First-principles data

Task: estimate the SevenNet-0 (machine-learned potential) result for LiAgF$_2$ (space group P4/mmm).
Answer: K$_0$ 54 GPa

Task: estimate the PBE result for PbHg$_5$Se$_6$ (space group P3m1) (on the lattice of PbCd5Se6).
Answer: average nearest-neighbor distance ⟨d$_{NN}$⟩ 2.706 Å and average distance from the Hg site to its 4 nearest neighbors 2.695 Å

Q: What does PBE give for alpha-tin?
A: The volume is 36.5 Å3/atom.
In experiments on Sn (Fd-3m), the volume is 34.19 Å³/atom (diffraction).

Task: estimate the MACE-MPA-0 (machine-learned potential) result for MnFe$_2$Ga (space group I4/mmm) (+2.25% biaxial strain in the (001) plane).
Answer: strain energy E$_s$ 3.280 meV per atom and mean in-plane stress (negative in compression) 2.146 GPa

Q: What does r2SCAN give for ZrTiO$_4$ (zirconium titanate) (space group C2/m)?
A: The volume is 13.0 Å3/atom.

Q: What does GFN1-xTB (tight binding) give for GaAlPAs (space group P3m1) (+1% biaxial strain in the (0001) plane)?
A: The volume is 22.8 Å3/atom.

Task: estimate the r2SCAN result for rock-salt niobium carbide.
Answer: volume 11.2 Å3/atom
In experiments on it, the volume is 11.16 Å³/atom (diffraction).

Task: estimate the PBEsol result for orthorhombic palladium monosilicide (+1.5% biaxial strain in the (010) plane).
Answer: near-Fermi-level density of states (DOS, window half-width ≈ 0.2 eV) 0.286 states/eV per atom, strain energy E$_s$ 2.254 meV per atom and mean in-plane stress (negative in compression) 1.314 GPa

Task: estimate the PET-MAD-S 1.6 (machine-learned potential) result for NbAs (niobium arsenide) (space group I4$_1$md) (on the lattice of NbP).
Answer: Voigt–Reuss–Hill shear modulus 112.5 GPa, Young's modulus (Voigt–Reuss–Hill average) 290.0 GPa, single-crystal elastic constant C11 366.9 GPa, single-crystal elastic constant C12 218.6 GPa, single-crystal elastic constant C13 167.7 GPa and single-crystal elastic constant C33 272.0 GPa

Task: estimate the LDA result for ZrTiGe$_2$ (space group Amm2) (-1% biaxial strain in the (001) plane).
Answer: longest Zr bond length in the first coordination shell 3.237 Å and ε$_{zz}$ (z normal to the (001) plane) 1.118 %

Task: estimate the PET-MAD-S 1.6 (machine-learned potential) result for SnSiGe$_2$ (space group Pm).
Answer: volume 24.9 Å3/atom

Q: What does PBEsol give for TaNb$_7$C$_8$ (space group P2/m) (+2% biaxial strain in the (001) plane)?
A: The volume is 11.3 Å3/atom.